DFT results

formula & space group & case & theory & result & expt. \\
\hline
WNbTaC3 & P-6 & - & PBE & lattice parameter a 5.277 angstrom; unit-cell parameter c 2.947 angstrom; ρ_calc 11.54 g/cm^3; average nearest-neighbour interatomic distance 2.133 angstrom & - \\
cubic perovskite BaRuO3 & Pm-3m & +1% uniaxial strain along [111] & PBEsol & lattice parameter a 3.977 angstrom; ρ_calc 7.561 g/cm^3; average nearest-neighbour interatomic distance 2.151 angstrom; shortest Ba–neighbor distance in the first coordination shell 2.800 angstrom; distance from Ba to its farthest first-shell neighbor 2.824 angstrom; strain averaged over the two transverse directions -0.278 % & unstrained BaRuO3 (Pm-3m): a = 4.006 Å (powder X-ray diffraction) \\